DFT results

r²SCAN+D3(BJ) run on ClH2La [R-3m] finished: orientationally averaged effective hole mass (harmonic average) = 0.513 mₑ
PET-OMAD-S+D3(BJ) (machine-learned potential) run on Y2CI2 [R-3m] (remark: without LO-TO splitting) finished: highest phonon wavenumber at q = 0 (without LO–TO splitting) = 454 1/cm
r²SCAN+rVV10 run on BrIPb [Pnma], (100) face, 8.7 Å thin film finished: electron affinity (EA) = 3.08 eV
HSE06+D3 run on TlCl2Br [Cm] finished: mean interlayer distance = 6.327 Å
vdW-DF-C09 run on Ni5Pd [P-6m2], (11-20) face, 3.8 Å thin film finished: average DOS within approximately ±0.2 eV of the Fermi level = 1.629 states/eV per atom, near-E_F spin polarization = -76.10 %, maximum atom-resolved spin moment = 0.862 μ_B
r2SCAN run on Al4Ge2La2Ni [I4/mmm], Sr atom occupying a La lattice site (Sr_La), 1/8 substitution finished: average DOS within approximately ±0.4 eV of the Fermi level = 0.425 states/eV per atom
PBEsol run on BiO6Pb2Ru [P21/c] (remark: not the ground state) finished: speed of sound (longitudinal, polycrystalline) = 4.136 km/s, polycrystalline transverse sound velocity = 1.954 km/s, θ_D from the mean sound velocity = 270.1 K
rVV10 run on PSc2Te2 [R-3m] finished: bulk elastic modulus = 39 GPa
HSE03 run on K2Zn2ScInCl12 [C2] finished: computed band gap = 5.10 eV
PET-OMAD-S (machine-learned potential) run on In2AlAs2Sb [Cm] finished: lowest optical-branch frequency at the BZ center (negative for an imaginary mode) = 46.85 1/cm
PBEsol run on HgTe (mercury telluride) [C2] finished: a-axis length = 7.824 Å, lattice parameter b = 4.518 Å, c lattice constant = 10.16 Å, crystallographic density D_x = 9.099 g/cc, average nearest-neighbor distance = 2.743 Å, mean bond length at the Te site for 4-fold coordination = 2.917 Å [measured: HgTe (coloradoite, F-43m): density = 8.07 g/cm³ (natural mineral, specific gravity)]
r2SCAN run on Pb3Yb [Pm-3m] finished: volume per atom = 28.8 Å3/atom [measured: volume = 28.82 Å³/atom (diffraction)]
SG4 run on Mo4TaW3 [Pmmm], vanadium atom occupying a Mo lattice site (next to 8 W), 1/16 substitution finished: average DOS within approximately ±0.4 eV of the Fermi level = 0.474 states/eV per atom
PBEsol run on Co2CuGe2 [P2/c], Al atom occupying a Co lattice site (Al_Co) (11-fold site), 1/12 substitution (remark: doubtful: it relaxed to a cell whose proportions differ from the given one's by over 8%) finished: energy of substitution = 0.64 eV
LDA run on InScTe2 [R3m], neutral vacancy on the Te sublattice (V_Te) (site 1 of 2), 28-atom simulation cell (remark: doubtful: the average over energy may be far from the value at the Fermi level itself, and can even change the other way) finished: average DOS within approximately ±0.4 eV of the Fermi level = 0.258 states/eV per atom
r2SCAN run on C5Ta4V [I4/mmm] finished: average DOS within approximately ±0.4 eV of the Fermi level = 0.405 states/eV per atom
LDA run on FeHf6Te2 [P31m], P atom occupying a Te lattice site (P_Te), 1/6 substitution (remark: doubtful: it includes the strain energy of another functional's geometry) finished: energy of substitution = -1.54 eV
LDA run on Rb2PbZnF6 [Fm-3m], Br substituting for F, 1 in 24 (remark: doubtful: it includes the strain energy of another functional's geometry) finished: energy of substitution = 2.78 eV
r²SCAN+SOC run on CuPt3 [P4/mmm], (110) face, 5.8 Å thin film finished: work function = 5.39 eV
HSE06 run on Y2Se3 (yttrium(III) selenide) [C2/c], (010) face, 12.0 Å thin film finished: ionisation energy = 6.12 eV
r2SCAN run on ceria (CeO2) [Fm-3m], neutral Ce vacancy, 48-atom cell, O-rich (remark: doubtful: it includes the strain energy of another functional's geometry) finished: formation enthalpy = 6.97 eV
SOGGA run on delafossite CuGaO2 [R-3m], Na substituting for Ga, 25% Na finished: total magnetization of the cell = 2 μ_B, maximum atom-resolved spin moment = 0.299 μ_B
r2SCAN run on Co8ScZr3 [R3m], Ti atom occupying a Sc lattice site (Ti_Sc), 1/4 substitution finished: average DOS within approximately ±0.4 eV of the Fermi level = 1.214 states/eV per atom
vdW-DF-cx run on AuBaBiSe3 [P21/m], (001) face, 9.1 Å thin film finished: computed minimum direct band gap = 1.314 eV